hexagonal Ta<sub>4</sub>AlC<sub>3</sub> [P6<sub>3</sub>/mmc, no. 194] by vdW-DF-cx -> formation energy from the elements -0.59 eV/atom
wurtzite BeO, at the r2SCAN geometry by DFT (PBEsol) (remark: on the structure from r²SCAN, of the electrons alone, at long wavelengths) -> refractive index 1.77, optical birefringence 0.0189 [measured: refractive index 1.72 (hexagonal, at 589 nm), size of the birefringence 0.014 (single crystal)]
monoclinic Pr<sub>2</sub>Te<sub>4</sub>O<sub>11</sub> [C2/c, no. 15] by PBE0 -> lattice parameter a 12.736 angstrom, b lattice parameter 5.294 angstrom, unit-cell parameter c 16.562 angstrom, lattice parameter β 104.53 °
cubic Laves phase CeAl<sub>2</sub> by PBE+D3 -> rigidity modulus μ of the isotropic aggregate 52.2 GPa, E<sub>iso</sub> 128 GPa, effective isotropic Poisson ratio 0.227, elastic constant C<sub>11</sub> 170 GPa, elastic constant C<sub>12</sub> 32.3 GPa, elastic constant C<sub>13</sub> 32.3 GPa [measured: Poisson's ratio 0.168]
orthorhombic SrGa<sub>2</sub>S<sub>4</sub> [Fddd, no. 70], at the r2SCAN geometry by LAK -> theoretical electronic band gap 3.45 eV [measured: band gap 4.4 eV (orthorhombic)]
chalcopyrite AgFeSe<sub>2</sub> [I-42d, no. 122] by PBE0 (remark: in its own antiferromagnetic order) -> magnetization M 0.00 μ_B/atom
X2-Y2SiO5 [C2/c] by DFT (PBE) -> high-frequency dielectric constant 3.48 [measured: electronic permittivity 3.11 (least principal value, infrared generalized ellipsometry)]
FeSi-type OsSi [P2<sub>1</sub>3, no. 198], at the r2SCAN geometry by QSGW -> theoretical electronic band gap 0.77 eV [measured: band gap 0.34 eV (direct)]
delafossite AgInO<sub>2</sub> [R-3m, no. 166], at the r2SCAN geometry by PBEsol with ACBN0's U's -> theoretical electronic band gap 1.48 eV [measured: band gap 2.05 eV (3-layer polytype, powder, diffuse reflectance)]
alpha-Fe2O3 [R-3c], on the r2SCAN+U structure by RPA -> incompressibility 208 GPa [measured: bulk modulus 206.6 GPa (hematite, 298 K, adiabatic)]
Zr<sub>2</sub>SnC MAX phase by vdW-DF-cx -> lattice parameter a 3.351 angstrom, unit-cell parameter c 14.542 angstrom [measured: a = 3.358, c = 14.57 Å (211 MAX phase)]
BiMn2O5 [Pbam] by SCAN -> formation energy from the elements -1.86 eV/atom
rock-salt EuTe [Fm-3m] by vdW-DF3-opt2 -> speed of sound for longitudinal waves 3.24 km/s, S-wave velocity V<sub>S</sub> 1.93 km/s, θ<sub>Debye</sub> 190 K [measured: Debye temperature 134 K (NaCl type, diffraction, from X-ray Debye-Waller factors)]
cubic perovskite BaSnO<sub>3</sub> by hybrid DFT (HSE06) -> rigidity modulus μ of the isotropic aggregate 102 GPa, E<sub>iso</sub> 253 GPa, effective isotropic Poisson ratio 0.236, elastic constant C<sub>11</sub> 293 GPa, elastic constant C<sub>12</sub> 93.1 GPa, elastic constant C<sub>13</sub> 93.1 GPa [measured: shear modulus 99.9 GPa (cubic, ceramic, 298 K, about 95% dense), Young's modulus 244 GPa (cubic, ceramic), Poisson's ratio 0.221 (polycrystal, 95% dense, ultrasonic pulse-echo)]
B3 BeTe, at the r2SCAN geometry by r²SCAN with spin-orbit coupling, by independent particles and with the shift to HSE06's gap, at long wavelengths -> refractive index 2.59, optical birefringence 0.000 [measured: refractive index 2.65 (at 589 nm)]
chalcopyrite MgSiP2 [I-42d] by vdW-DF2 -> atomic volume 22.0 A^3/atom [measured: volume 20.65 Å³/atom (diffraction)]